Computed values

With PBEsol, we obtain for CuAu-ordered InGaSb2 (#115) a single-crystal elastic constant C44 of 31.06 GPa, a Hill-averaged Poisson ratio of 0.280, a Vickers hardness H_V from an empirical formula of 3.639 GPa, a longitudinal wave velocity of the polycrystalline aggregate of 3.739 km/s, a transverse sound velocity v_t of the polycrystalline aggregate of 2.069 km/s and a θ_D from elastic constants of 217.1 K.
Calculations on Cu (Fm-3m) with LDA yield a single-crystal elastic constant C44 of 110.5 GPa, an isotropically averaged Drude plasma energy of 9.502 eV, an orientation-averaged ρλ product of 6.341 10⁻¹⁶ Ω m², a Hill-averaged Poisson ratio of 0.343, a longitudinal wave velocity of the polycrystalline aggregate of 5.497 km/s and a transverse sound velocity v_t of the polycrystalline aggregate of 2.689 km/s. In the lab, Cu (Fm-3m) shows a C44 of 75.39 GPa (single crystal, 300 K), a plasma energy of 8.7 eV (Drude fit with constant interband permittivity), a Poisson's ratio of 0.343 (A1 (fcc)), a longitudinal speed of sound of 5010 m/s, or 5.01 km/s (298 K, rolled) and a transverse speed of sound of 2300 m/s (298 K).
With PET-OMAD-S (machine-learned potential), we obtain for ScAlN2 (#123) a single-crystal elastic constant C44 of 184.3 GPa, a Hill-averaged Poisson ratio of 0.172, a longitudinal wave velocity of the polycrystalline aggregate of 10.24 km/s, a transverse sound velocity v_t of the polycrystalline aggregate of 6.442 km/s and a θ_D from elastic constants of 982.8 K.
Calculations on AgPt (P-3m1) with PET-OMAD-S (machine-learned potential) yield a single-crystal elastic constant C44 of 36.50 GPa, a Hill-averaged Poisson ratio of 0.350, a longitudinal wave velocity of the polycrystalline aggregate of 4.039 km/s, a transverse sound velocity v_t of the polycrystalline aggregate of 1.938 km/s and a θ_D from elastic constants of 259.4 K.
Calculations on HfWN (#156) with SevenNet-0 (machine-learned potential) yield a single-crystal elastic constant C44 of 75.67 GPa, a Hill-averaged Poisson ratio of 0.363, a longitudinal wave velocity of the polycrystalline aggregate of 4.817 km/s, a transverse sound velocity v_t of the polycrystalline aggregate of 2.231 km/s and a θ_D from elastic constants of 312.9 K.
Calculations on zinc-blende BeTe with PBE yield a single-crystal elastic constant C44 of 49.69 GPa, a Hill-averaged Poisson ratio of 0.212, a longitudinal wave velocity of the polycrystalline aggregate of 4.729 km/s, a transverse sound velocity v_t of the polycrystalline aggregate of 2.860 km/s and a θ_D from elastic constants of 332.3 K.
Calculations on zinc-blende ZnS (#216) (at 5 GPa) with PBEsol yield a single-crystal elastic constant C44 of 48.24 GPa, a Hill-averaged Poisson ratio of 0.351, a longitudinal wave velocity of the polycrystalline aggregate of 5.724 km/s, a transverse sound velocity v_t of the polycrystalline aggregate of 2.741 km/s and a θ_D from elastic constants of 349.3 K. Experiment gives ZnS (F-43m) at ambient pressure a Poisson's ratio of 0.318 (isotropic average of measured elastic constants). Experiment gives ZnS (cubic, F-43m) at ambient pressure a C44 of 44.6 GPa. Experiment gives ZnS (sphalerite, F-43m) at ambient pressure a longitudinal speed of sound of 5.36 km/s and a transverse speed of sound of 2.56 km/s. Experiment gives ZnS (zinc blende, F-43m) at ambient pressure a Debye temperature of 350 K (from elastic constants).
Calculations on In2GaAlN4 (#111) with PET-OMAD-S (machine-learned potential) yield a single-crystal elastic constant C44 of 103.3 GPa, a Hill-averaged Poisson ratio of 0.293, a Vickers hardness H_V from an empirical formula of 11.43 GPa, a longitudinal wave velocity of the polycrystalline aggregate of 6.527 km/s, a transverse sound velocity v_t of the polycrystalline aggregate of 3.529 km/s and a θ_D from elastic constants of 497.9 K.
Calculations on TaMoW2 (P4/mmm) with MACE-MPA-0 (machine-learned potential) yield a single-crystal elastic constant C44 of 101.1 GPa, a Hill-averaged Poisson ratio of 0.336, a longitudinal wave velocity of the polycrystalline aggregate of 5.506 km/s, a transverse sound velocity v_t of the polycrystalline aggregate of 2.737 km/s and a θ_D from elastic constants of 360.2 K.
Calculations on Mo2CGe (P-6m2) with SevenNet-l3i5 (machine-learned potential) yield a single-crystal elastic constant C44 of 50.76 GPa, a Hill-averaged Poisson ratio of 0.349, a longitudinal wave velocity of the polycrystalline aggregate of 5.744 km/s, a transverse sound velocity v_t of the polycrystalline aggregate of 2.768 km/s and a θ_D from elastic constants of 391.1 K.
Calculations on LiNO3 (#167) with PET-OMAD-S (machine-learned potential) yield a single-crystal elastic constant C44 of 21.97 GPa, a Hill-averaged Poisson ratio of 0.205, a longitudinal wave velocity of the polycrystalline aggregate of 5.939 km/s, a transverse sound velocity v_t of the polycrystalline aggregate of 3.618 km/s and a θ_D from elastic constants of 562.5 K.
With PBEsol, we obtain for B2 CaCd a single-crystal elastic constant C44 of 32.75 GPa, an isotropically averaged Drude plasma energy of 6.148 eV, an orientation-averaged ρλ product of 10.66 10⁻¹⁶ Ω m², a Hill-averaged Poisson ratio of 0.258, a longitudinal wave velocity of the polycrystalline aggregate of 3.665 km/s and a transverse sound velocity v_t of the polycrystalline aggregate of 2.093 km/s.
Calculations on InN with PBEsol yield a single-crystal elastic constant C44 of 47.66 GPa, a Hill-averaged Poisson ratio of 0.325, a Vickers hardness H_V from an empirical formula of 8.119 GPa, a longitudinal wave velocity of the polycrystalline aggregate of 5.488 km/s, a transverse sound velocity v_t of the polycrystalline aggregate of 2.794 km/s and a θ_D from elastic constants of 373.6 K. Measurements on it find a Vickers hardness of 11.2 GPa and a Debye temperature of 660 K (298 K). Measurements on InN (P63mc) find a C44 of 55 GPa (film, grazing-incidence inelastic x-ray scattering).
Calculations on Al3P2N (#156) with PBEsol yield a single-crystal elastic constant C44 of 41.88 GPa, a Hill-averaged Poisson ratio of 0.298, a Vickers hardness H_V from an empirical formula of 7.227 GPa, a longitudinal wave velocity of the polycrystalline aggregate of 8.027 km/s, a transverse sound velocity v_t of the polycrystalline aggregate of 4.308 km/s and a θ_D from elastic constants of 558.8 K.
Calculations on SnGe4Pb (I-4m2) with PET-OMAD-S (machine-learned potential) yield a single-crystal elastic constant C44 of 27.97 GPa, a Hill-averaged Poisson ratio of 0.305, a longitudinal wave velocity of the polycrystalline aggregate of 3.548 km/s, a transverse sound velocity v_t of the polycrystalline aggregate of 1.878 km/s and a θ_D from elastic constants of 206.9 K.
With PBEsol, we obtain for scheelite-type BaWO4 (#88) a single-crystal elastic constant C44 of 26.66 GPa, a highest zone-center phonon frequency of the computed cell of 916.5 cm-1, a Hill-averaged Poisson ratio of 0.325, a longitudinal wave velocity of the polycrystalline aggregate of 3.863 km/s, a transverse sound velocity v_t of the polycrystalline aggregate of 1.969 km/s and a θ_D from elastic constants of 258.3 K.